{"formula": "Ge1 Si1 W1", "sg": "No. 107", "xc": "r2SCAN meta-GGA", "volume [Å³ per atom]": 14}
{"formula": "Cs1 I3", "sg": "No. 139", "experiment": "Cs1 I3 (Pnma): volume 47.45 Å³/atom (diffraction)", "xc": "vdW-DF", "volume [Å³ per atom]": 48}
{"formula": "Ge7 Si1", "sg": "No. 156", "xc": "PET-OMat-S (machine-learned potential)", "volume [Å³ per atom]": 23}
{"formula": "Cd3ZnSe2Te2", "sg": "Cm", "case": "-3% uniaxial strain along [001]", "xc": "PET-OMat-S+D3(BJ) (machine-learned potential)", "volume [Å³ per atom]": 30}
{"formula": "YScSb4", "sg": "Amm2", "case": "at 0.5 GPa", "xc": "DFT (PBE)", "volume [Å³ per atom]": 26}
{"formula": "Na3 O4 Sb1", "sg": "No. 218", "case": "biaxial ε∥ = +1%, (111) plane", "experiment": "unstrained Na3 O4 Sb1 (P2/c): volume 12.21 Å³/atom (diffraction)", "xc": "PW91", "volume [Å³ per atom]": 16}
{"formula": "Br2 Ni1", "sg": "No. 166", "case": "biaxial ε∥ = +2.4%, (0001) plane", "experiment": "unstrained Br2 Ni1 (R-3m): volume 24.21 Å³/atom (diffraction)", "xc": "r2SCAN+rVV10", "volume [Å³ per atom]": 24}
{"formula": "C6 Si5 Sn1", "sg": "No. 156", "case": "biaxial ε∥ = -3.6%, (10-10) plane", "xc": "GFN1-xTB (tight binding)", "volume [Å³ per atom]": 11}
{"formula": "As1 B2 Ga2 N3", "sg": "No. 187", "xc": "rev-vdW-DF2", "volume [Å³ per atom]": 14}
{"formula": "bcc Ru", "experiment": "Ru (P63/mmc): volume 13.57 Å³/atom (diffraction)", "xc": "DFT (PBE)", "volume [Å³ per atom]": 14}
{"formula": "Ge5S3Te2", "sg": "I4/mmm", "xc": "SevenNet-0 (machine-learned potential)", "volume [Å³ per atom]": 23}
{"formula": "Ge1 Si2 Sn1", "sg": "No. 156", "xc": "DFT (PBE)", "volume [Å³ per atom]": 25}